Simulation summary

A random alloy of Sr1.5Ca0.5CuO3 (Immm) was studied in r²SCAN, where its volume per atom equals 14 A^3/atom.
Within r²SCAN+rVV10, Sb₈Se₉S₃ (No. 2) is found to have a volume per atom of 27 A^3/atom.
BiInSn₂S₅ (No. 36) was studied in r²SCAN+rVV10, where its volume per atom equals 25 A^3/atom.
A substitutionally disordered alloy of YCo₀.₇₅V₀.₂₅O₃ (No. 62) was studied in r²SCAN+U, where its volume per atom equals 11 A^3/atom.
Within r²SCAN, a substitutionally disordered alloy of Y₀.₂₅Sr₀.₇₅PtSn (No. 62) is found to have a volume per atom of 24 A^3/atom.
Bi (No. 139) was studied in r²SCAN+rVV10, where its volume per atom equals 34 A^3/atom. In experiments on Bi (R-3m), the volume is 35.07 Å³/atom (78 K, diffraction).
Within r²SCAN+U, a substitutionally disordered alloy of YAl₀.₅V₀.₅O₃ (No. 62) is found to have a volume per atom of 11 A^3/atom.
Within r²SCAN, Ta₂O₅ (No. 5) is found to have a volume per atom of 11 A^3/atom. Experimentally, Ta2O5 (Pmmm) has a volume of 12.73 Å³/atom (diffraction).
Within r²SCAN, Y₂Cu₂O₅ (No. 33) is found to have a volume per atom of 13 A^3/atom. Experimentally, Y2Cu2O5 (Pna21) has a volume of 13.07 Å³/atom (diffraction).
Within r²SCAN, calcite-type ScBO₃ is found to have a volume per atom of 10 A^3/atom. Experimentally, it has a volume of 9.93 Å³/atom (diffraction).
Within r²SCAN, Sc₅AsSe₄ (No. 71) is found to have a volume per atom of 20 A^3/atom.
Nb₄AlC₃ MAX phase was studied in r²SCAN, where its volume per atom equals 13 A^3/atom.
RuIrO₄ (No. 109) was studied in r²SCAN, where its volume per atom equals 11 A^3/atom.
Within r²SCAN+rVV10, 1T-ZrSe2 (P-3m1) is found to have a volume per atom of 26 A^3/atom.
SrBi6O4(PO4)4 (P-1) was studied in r²SCAN, where its volume per atom equals 14 A^3/atom. Experimentally, it has a volume of 13.59 Å³/atom (293 K, diffraction).
Cu2FeSnS4 (P-42m) was studied in r²SCAN, where its volume per atom equals 20 A^3/atom. Measurements on it find a volume of 19.84 Å³/atom (diffraction).
A substitutionally disordered alloy of Bi₀.₂₅Sb₁.₇₅Se₃ (No. 62) was studied in r²SCAN+rVV10, where its volume per atom equals 28 A^3/atom.
Within r²SCAN+rVV10, a random alloy of Cd0.486Mg0.514Se (F-43m) is found to have a volume per atom of 27 A^3/atom.
AgGaTeS (Cc) was studied in r²SCAN+rVV10, where its volume per atom equals 25 A^3/atom.
Within r²SCAN, a substitutionally disordered alloy of Hf₀.₅Sc₀.₅N (No. 225) (remark: Its Hf was calculated without spin, though such an ion may have a moment. In our three tests the state with spin was the lower, so these values may be a wrong state's) is found to have a volume per atom of 11 A^3/atom.
A substitutionally disordered alloy of V₀.₀₅W₀.₉₅S₂ (No. 160) was studied in r²SCAN+rVV10, where its volume per atom equals 18 A^3/atom.
Within r²SCAN+rVV10, RhSbTe₄ (No. 10) is found to have a volume per atom of 27 A^3/atom.
Within r²SCAN, a random alloy of Gd0.75Y0.25AlO3 (Pnma) is found to have a volume per atom of 10 A^3/atom.
YScC (No. 11) was studied in r²SCAN+rVV10, where its volume per atom equals 20 A^3/atom.